HSE gives Cd1 Mo1 O6 Te1 (P-421m, #113) a V/N of 14 Å3/atom. When it is measured, the volume is 14.05 Å³/atom (diffraction).
r2SCAN+D3 gives D022 VAl3 (I4/mmm, #139) an E_form of -0.3 eV per atom. Measurements on it find a formation enthalpy of -111 kJ/mol (at 298 K, by calorimetry).
r2SCANh predicts that chalcopyrite AgGaS2 (I-42d) (remark: the highest of several in any direction) has a longitudinal optical phonon frequency at the Γ point of 397 cm-1.
optB86b-vdW predicts that Cs2 Hg1 S8 Sn3 (P212121, #19) has an E_form of -0.7 eV per atom.
vdW-DF2 predicts that K2Mn(SO4)2·2H2O (P-1, #2) (remark: in its own antiferromagnetic order) has a magnetic moment per atom of 0.0 μ_B/atom.
vdW-DF3-opt2 predicts that Na2ZnGe2Se6 (I4/mcm) has a V/N of 26 Å3/atom. Experiment gives Na2ZnGe2Se6 (I4/mcm) a volume of 25.62 Å³/atom (293 K, diffraction).
PBE+D3 predicts that Ba1 Co1 F4 (Cmc21, #36) has a local spin moment on Co of 2.49 Bohr magnetons. As measured, it has an ordered moment of 3.4 μB (for Co, 4.7 K).
PET-OMAD, harmonic, on a structure that the potential relaxed and DFT didn't predicts that YAG (Y3Al5O12) (remark: without LO-TO splitting) has a highest Γ-point phonon frequency of 840 cm-1. Experimentally, Y3Al5O12 (Ia-3d) has a highest zone-centre phonon of 857 cm⁻¹ (garnet, powder, 300 K, Raman spectroscopy).
MACE-MPA-0 (a learned potential that was trained on PBE), at its own relaxed structure and not DFT's gives Al3 Pt2 (P-3m1, #164) a V/N of 16 Å3/atom.
GGA-PBE predicts that KCu3S2 (C2/m) has a V/N of 18 Å3/atom. Measurements on it find a volume of 18.23 Å³/atom (diffraction).
PBE0 predicts that As1 Dy1 (Fm-3m, #225) has an E_form of -1.8 eV per atom. In experiments on it, the formation enthalpy is -78.1 kcal/mol (NaCl structure).
MS2 gives Co2 Si1 Ti1 (Fm-3m, #225) a local spin moment on Co of 1.08 Bohr magnetons and a local spin moment on Ti of 0.04 Bohr magnetons.
GGA-PBEsol gives TlTaS3 (Pnma) a V/N of 22 Å3/atom. In the lab, it shows a volume of 22.97 Å³/atom (diffraction).
vdW-DF3-opt2 predicts that orthorhombic LaInO3 has a cell length a of 5.973 angstrom, a b of 8.244 angstrom and a length of lattice vector c of 5.727 angstrom. In the lab, it shows a = 5.941, b = 8.219, c = 5.725 Å (orthorhombic perovskite, single crystal, Pnma setting, on the paper's own axes).
PBE0 predicts that zinc-blende InAs (F-43m, #216) (after r2SCAN+rVV10 structural relaxation) has a calculated bandgap energy of 0.9 eV. In the lab, it shows a band gap of 0.35 eV (zincblende, 300 K).
HSEsol predicts that B2 Ce1 Co3 (P6/mmm, #191) has a V/N of 11 Å3/atom. Measurements on it find a volume of 11.23 Å³/atom (diffraction).
revPBE gives rock-salt YbP a V/N of 23 Å3/atom. In experiments on it, the volume is 21.39 Å³/atom (diffraction).
GGA-PBEsol gives Cl3 Y1 (C2/m, #12) an E_form of -2.4 eV per atom. In the lab, Cl3 Y1 (C2/m) shows a formation enthalpy of -982 kJ/mol, or -2.54 eV/atom (298 K).
vdW-DF2 gives post-perovskite CaPtO3 an elastic modulus C33 of 269 GPa, an elastic modulus C44 of 59.2 GPa and an elastic modulus C66 of 65.9 GPa.
HSE gives Li2SO4·H2O (P21, #4) an E_form of -1.7 eV per atom. Measurements on it find a formation enthalpy of -411.57 kcal/mol for Li2SO4(H2O), or -1.7847 eV/atom (298 K).
BLYP gives CsCl-type TmAu (Pm-3m, #221) an E_form of -1.0 eV per atom.
r²SCAN gives Cd1 O3 Si1 (P21/c, #14) a cell length a of 6.973 angstrom, a b of 7.266 angstrom and a length of lattice vector c of 15.072 angstrom. Experimentally, it has a = 6.946, b = 7.256, c = 15.07 Å (on the paper's own axes).
B3LYP predicts that filled skutterudite CeFe4P12 has a local spin moment on Ce of 0.88 Bohr magnetons.
vdW-DF2 predicts that alpha-WB (I41/amd) has an elastic modulus C33 of 479 GPa, an elastic modulus C44 of 189 GPa and an elastic modulus C66 of 210 GPa.
r2SCAN0 gives rock-salt RbBr a TO(Γ) frequency of 88.5 cm-1. As measured, it has a zone-centre TO phonon of 88 cm⁻¹ (infrared reflectivity oscillator fit).
an optimally tuned hybrid with spin-orbit coupling gives AlSb (F-43m) (on the r2SCAN+rVV10 structure) a calculated bandgap energy of 1.7 eV. As measured, it has a band gap of 1.63 eV (300 K, bulk).
GGA-PBEsol predicts that blue gold (AuIn2) has a cell length a of 6.539 angstrom. When it is measured, a = 6.52 Å (fluorite, 298 K).
PBE+D3 gives CsCdInTe3 (C2/c) a cell length a of 12.566 angstrom, a b of 12.566 angstrom, a length of lattice vector c of 24.583 angstrom and an angle β between lattice vectors a and c of 97.38 degrees.
revPBE+D3 predicts that C15 ZrCr2 (Fd-3m, #227) has a G (polycrystalline average) of 59.8 GPa, a tensile modulus (isotropic) of 163 GPa, an aggregate Poisson's ratio of 0.360, an elastic modulus C11 of 267 GPa, an elastic modulus C12 of 157 GPa and an elastic modulus C13 of 157 GPa.
PBEsol, harmonic, on the crystal relaxed again in that gives 1T-ZrS2 a maximum Gamma-point phonon wavenumber with the LO-TO correction of 342 cm-1.
LAK gives rutile NiF2 an E_form of -2.6 eV per atom. In the lab, it shows a formation enthalpy of -667 kJ/mol (298 K).
r2SCAN+rVV10 predicts that Ba2NiWO6 (Fm-3m) has an E_form of -2.7 eV per atom.